Q: What does DFT-HSE06 give for NaMgAs in P4/nmm?
A: The calculated energy band gap is 1.8 eV.

Q: What does DFT-r2SCAN give for Sc<sub>2</sub>Zn<sub>3</sub> in I4/mmm, tetragonal?
A: The calculated energy band gap is 0.0 eV.

Task: estimate the DD-RSH-CAM with spin-orbit coupling result for BaSr2Y6O12 in P-6.
Answer: calculated energy band gap 5.7 eV

Task: estimate the DD-RSH-CAM with spin-orbit coupling result for CdAg2GeSeS3 in Cm.
Answer: calculated energy band gap 1.8 eV

Task: estimate the DFT-HSE06 result for ZnBeO<sub>2</sub> in Pna2<sub>1</sub>, orthorhombic.
Answer: calculated energy band gap 4.8 eV

Q: What does DFT-HSE06 give for La<sub>2</sub>TiO<sub>5</sub> in Cmcm, orthorhombic?
A: The calculated energy band gap is 4.8 eV.

Experimentally, Al2O3 (α, R-3c) has a band gap of 8.7 eV (single crystal).
Q: What does DFT-HSE06 give for Rh2O3(II)-type aluminum(III) oxide?
A: The calculated energy band gap is 7.6 eV.

When DyNbO4 (C2/c) is measured, the band gap is 4.93 eV (monoclinic fergusonite, powder, UV-vis diffuse reflectance).
Q: What does r2SCAN0 give for DyNbO4 in C2/c (remark: 4f levels left out)?
A: The calculated energy band gap is 6.4 eV.